DFT results

LaAgBi₂ intermetallic in P4/nmm, no. 129 by r2SCAN+SOC → volume 28.6 Å^3/atom
Ti2RuMoN4 in P-6m2, on the lattice of Ti2NbMoN4 by PBEsol → electronic density of states near the Fermi level (within about 0.2 eV) 0.545 states/eV per atom
Zr2TaNbO8F2 in P2, +1.5% biaxial strain in the (001) plane by PET-OMAD-S (machine-learned potential) → volume 13.4 Å^3/atom
La₄Zn₄AsP₃ in Imm2, no. 44 by LDA (remark: doubtful: it includes the strain energy of another functional's geometry) → E_form -0.91 eV per atom
Sn3CdSSe3 in R3m by LDA (remark: doubtful: the gap is so narrow that the bands may be inverted) → hole eff. mass (directional harmonic avg.) 0.262 m0
FePd₂Cu intermetallic in P4/mmm, no. 123 by PBEsol → E_form -0.08 eV per atom
Cd₅AuAg₂ intermetallic in Immm, no. 71 by r2SCAN (remark: doubtful: the cell and its end members may not have kept one structure) → alloy formation enthalpy from the Cmmm parent compounds Au₃Ag and Cd₃Ag -67.75 meV atom⁻¹
cesium yttrium thallium sulfide (CsY₂TlS₄) in P6̄m2, no. 187 by PBEsol → hole eff. mass (directional harmonic avg.) 0.664 m0, isotropic shear modulus μ (Hill approximation) 27.01 GPa, Young's modulus (Voigt–Reuss–Hill average) 68.31 GPa, stiffness matrix element C11 83.34 GPa, stiffness matrix element C12 29.65 GPa
L12 VIr₃ by r2SCAN → room-temperature resistivity 10.9 μΩ·cm
niobium cadmium carbide (Nb₂CdC) in P6₃/mmc, no. 194 by HSE06 → theoretical bandgap energy 0.00 eV
B₂PSb in C2/m, no. 12 by r2SCAN → E_form 0.93 eV per atom
LuBrI₂ in P2₁/m, no. 11 by DD-RSH-CAM+SOC → theoretical bandgap energy 4.30 eV
TaRu3Ge2 in P4/mmm, +1.6% uniaxial strain along [001] by PBEsol → volume 14.2 Å^3/atom
Ti₃Ir₂Ga₃ intermetallic in P6̄2m, no. 189, in the Ti₃Co₂Ga₃ lattice by r2SCAN → lowest zone-center optical phonon frequency (negative if imaginary) 120.7 cm-1
beryllium magnesium mercury selenide (Be₂MgHgSe₄) in I4̄, no. 82, in the Be₂CdHgSe₄ lattice by r2SCAN → ε_s 10.8
ScCuIn intermetallic in F4̄3m, no. 216 by HSE06 → electronic density of states near the Fermi level (within about 0.2 eV) 0.845 states/eV per atom, ⟨v_F⟩ 3.686 10⁵ m/s
gallium aluminum phosphide (GaAl₂P₃) in Imm2, no. 44, under biaxial strain of +2% in the (001) plane by PBEsol → maximum distance from Al to its first-shell neighbors 2.384 angstrom, strain along the (001) plane normal -2.023 %
L10 CoPt, ε_[001] = -2%, uniaxial by optB88-vdW → volume 13.4 Å^3/atom [measured: unstrained CoPt (P4/mmm): volume 13.34 Å³/atom (diffraction)]
silicon carbide in P3m1, no. 156, under biaxial strain of +3% in the (112̄0) plane, other dimensions fixed by r2SCAN+D3(BJ)-ATM → energy relative to the unstrained structure 33.26 meV atom⁻¹, mean biaxial stress (tension positive) 16.30 GPa
AlGa₃S₂Se₄ in Cm, no. 8 by LMBJ → theoretical bandgap energy 2.94 eV
BeMg3TeS3 in R3m by HSE12 → theoretical lowest direct bandgap 3.109 eV, hole eff. mass (directional harmonic avg.) 0.681 m0, isotropic shear modulus μ (Hill approximation) 24.55 GPa, Young's modulus (Voigt–Reuss–Hill average) 64.79 GPa, stiffness matrix element C11 96.84 GPa, stiffness matrix element C12 39.05 GPa
NaAgZnSiTe₄ in I4̄, no. 82 by PET-OMat-S (machine-learned potential) → volume 32.3 Å^3/atom
HgAlSeI in P3m1, no. 156 by optB88-vdW → theoretical lowest direct bandgap 0.931 eV
TaNi2 in P6/mmm, on the lattice of MoNi2 by r2SCAN+rVV10 → electronic density of states near the Fermi level (within about 0.2 eV) 1.048 states/eV per atom, ⟨v_F⟩ 4.007 10⁵ m/s, largest local magnetic moment (spin contribution) 0.000 Bohr magnetons